Computed values

Within MACE-MPA-0 (machine-learned potential), YOH in Fddd is found to have an isotropic shear modulus μ (Hill approximation) of 49.38 GPa and an isotropic Young's modulus in the Voigt–Reuss–Hill (VRH) scheme of 128.2 GPa.

Within hybrid DFT (HSE06), Al2PSb in P-4m2 is found to have a calculated direct gap E_g,dir of 1.274 eV.

Within PBE+D3(BJ), MgSnO2 in Imma is found to have an atomic volume of 16.4 Å³/atom.

Within rev-vdW-DF2, Sn4PtS10 in P-3m1 is found to have a mass density of 4.982 g/cm^3, a mean NN distance of 2.555 Å, a unit-cell parameter a of 3.663 Å, a unit-cell edge length c of 28.41 Å and a mean S-site bond distance (CN = 3) of 2.555 Å.

Within DFT (LDA), WMoS2Se2 in P3m1 (+1% biaxial strain in the (0001) plane) is found to have a calculated direct gap E_g,dir of 1.335 eV. Experiment gives WMoS2Se2 (alloy, P63/mmc) an optical gap of 1.74 eV (nanostructure, UV-Vis absorbance).

A sheet of GeSe (+3% biaxial strain in its plane) was studied in DFT (PBE), where its calculated bandgap equals 1.38 eV.

HfGe3O8 in Cmmm (-3.6% biaxial strain in the (001) plane, other dimensions held) was studied in PET-MAD-S 1.6 (machine-learned potential), where its E_strain equals 45.45 meV atom⁻¹ and its mean biaxial stress (tension positive) equals -22.11 GPa.

Hf3Ta3BC5 in Cm (+1.6% biaxial strain in the (001) plane) was studied in DFT (PBEsol), where its unit-cell parameter a equals 14.21 Å, its cell parameter along the b axis equals 3.256 Å, its unit-cell edge length c equals 6.384 Å, its mass density equals 13.30 g/cm^3, its mean NN distance equals 2.257 Å and its minimum first-shell coordination distance d_min of C equals 2.237 Å.

Within DFT (LDA), W6CdSiSe6 in P-6 (remark: doubtful: it includes the strain energy of another functional's geometry) is found to have a formation energy per atom of -0.04 eV/atom.

CaAl2HfO6 in Imm2 (+2.4% uniaxial strain along [100], other dimensions held) was studied in DFT (PBEsol), where its calculated direct gap E_g,dir equals 4.064 eV.

Within rev-vdW-DF2, a sheet of SnGeSe2 (+3% biaxial strain in its plane) is found to have an E_strain of 10.48 meV atom⁻¹ and an average in-plane stress σ_2D (+ tensile, − compressive) of 2.463 N/m.

Within DFT (PBE), FeCu3Co4Mn4Ni4 in I4mm (at 5 GPa) is found to have a volume change of -2.682 %.